Calculated properties

At the N12-SX level, cubic LiTaF<sub>6</sub> (lithium hexafluorotantalate) (Fm-3m) shows a computed minimum direct band gap of 8.632 eV. At the LDA level, tetragonal Ti<sub>2</sub>SnPb<sub>3</sub>O<sub>9</sub> (P4mm) shows a computed minimum direct band gap of 2.365 eV. At the optB88-vdW level, rhombohedral Sr<sub>3</sub>N<sub>2</sub> (strontium nitride) (R-3c) shows a computed minimum direct band gap of 0.331 eV. According to HSE06, 2H-silicon carbide (P6<sub>3</sub>mc) (biaxially strained by +0.8% in the (11-20) plane) has a computed minimum direct band gap of 5.145 eV. In experiments on unstrained SiC (3C, F-43m), the smallest direct gap is 5.8 eV (X5v-X1c critical point transition, assigned with band calculation, reflectivity). At the r²SCAN0+SOC level, NaTl3Br4 (Cmmm) (+3% uniaxial strain along [010]) (remark: doubtful: the k-points may have missed a band edge, or a crossing of bands) shows a computed minimum direct band gap of 3.416 eV. According to GW (G₀W₀@r²SCAN), tetragonal AlP (aluminum phosphide) (P4<sub>2</sub>/mnm) (uniaxial strain ε = -3% along [001]) has a computed minimum direct band gap of 3.427 eV. In experiments on unstrained AlP (phase not stated), the smallest direct gap is 3.62 eV (77 K). According to PBEsol, orthorhombic GaSc<sub>2</sub>YN<sub>4</sub> (Pmmm) has a computed minimum direct band gap of 0.469 eV. At the GW (G₀W₀@PBEsol) level, rhombohedral HgMgNa<sub>2</sub>F<sub>6</sub> (R3) shows a computed minimum direct band gap of 6.256 eV. According to ωB97X, MgV2O6 (C2/m) has a computed minimum direct band gap of 9.681 eV. At the optB88-vdW level, trigonal HgTe (mercury telluride) (P3<sub>2</sub>21) (under +3.6% shear between [11-20] and [0001]) shows a computed minimum direct band gap of 0.532 eV. In the lab, unstrained HgTe (F-43m) shows a band gap of 0.0 eV (300 K). According to HSE06, RbO2Cl (Cmcm) has a computed minimum direct band gap of 4.718 eV. At the HSE06 level, cubic CdPtNbLi (F-43m) (using the LiNbPtZn cell parameters) shows a computed minimum direct band gap of 1.411 eV. At the GW (G₀W₀@r²SCAN) level, trigonal Cu<sub>3</sub>KSe<sub>2</sub> (P-3m1) shows a computed minimum direct band gap of 1.879 eV. According to LDA, rhombohedral Au<sub>3</sub>Na<sub>2</sub>KSbP (R3m) (biaxially strained by +1.6% in the (0001) plane) has a computed minimum direct band gap of 0.515 eV. According to HSE06, tetragonal CaBaF<sub>2</sub>Br<sub>2</sub> (P4mm) has a computed minimum direct band gap of 5.793 eV. According to B1WC, orthorhombic Hf<sub>2</sub>TiZrO<sub>8</sub> (Immm) has a computed minimum direct band gap of 4.108 eV. According to vdW-DF-cx, triclinic NS<sub>2</sub>O (P-1) (pressure: 2 GPa) has a computed minimum direct band gap of 2.193 eV. According to DD-r²SCANH, rhombohedral CuCNSe (R3m) (using the CuCNS cell parameters) has a computed minimum direct band gap of 3.734 eV. According to revPBE0+SOC, monoclinic GaCuBeSe<sub>3</sub> (Cm) has a computed minimum direct band gap of 2.445 eV. According to evGW@r²SCAN, rhombohedral AuNa<sub>3</sub>Se<sub>2</sub> (R-3c) has a computed minimum direct band gap of 4.578 eV. According to GLLB-SC, 3R-copper indium oxide (under +3.6% shear between [11-20] and [1-100]) has a computed minimum direct band gap of 2.038 eV. At the HSEsol level, monoclinic PtSeBr<sub>2</sub> (P2<sub>1</sub>/m) (using the PtTeBr<sub>2</sub> cell parameters) shows a computed minimum direct band gap of 2.194 eV. According to WC, NaAg2InCl6 (R3) (-4.5% biaxial strain in the (0001) plane, other dimensions held) has a computed minimum direct band gap of 1.687 eV. At the HSE06 level, monoclinic TiZrMg<sub>2</sub>O<sub>6</sub> (C2/m) shows a computed minimum direct band gap of 3.830 eV. According to PBEsol, ZnGeN2 (R-3m) (+1% biaxial strain in the (10-10) plane) has a computed minimum direct band gap of 0.901 eV. Measurements on unstrained ZnGeN2 (Pna21) find a band gap of 3.2 eV. At the LDA level, trigonal Be<sub>2</sub>CaP<sub>2</sub> (P-3m1) (using the SrBe<sub>2</sub>P<sub>2</sub> cell parameters) shows a computed minimum direct band gap of 1.078 eV. According to r²SCAN+rVV10, monoclinic Mg<sub>3</sub>Ge<sub>2</sub>ZnO<sub>6</sub> (Pm) has a computed minimum direct band gap of 2.536 eV. According to HSE06, Pb4SnSTe4 (R-3m) (+2% biaxial strain in the (10-10) plane) has a computed minimum direct band gap of 0.823 eV, an E<sub>strain</sub> of 5.812 meV/atom and an average in-plane stress (σ<sub>xx</sub> + σ<sub>yy</sub>)/2 (tensile > 0) of 1.420 GPa. At the LDA level, YBi3O4Se2 (Amm2) (+0.5% biaxial strain in the (001) plane) shows a computed minimum direct band gap of 1.774 eV. According to DD-r²SCANH, Ag2SnGeBr6 (R3) (-3% uniaxial strain along [0001]) has a computed minimum direct band gap of 4.439 eV. At the LDA level, tetragonal ScBaLiAs<sub>2</sub> (I-4m2) shows a computed minimum direct band gap of 0.701 eV. At the PBEsol+D3(BJ) level, beta-Cu2HgI4 (I-42m) shows a computed minimum direct band gap of 0.733 eV. Measurements on Cu2HgI4 (I-42m) find a band gap of 1.96 eV (film, optical measurement).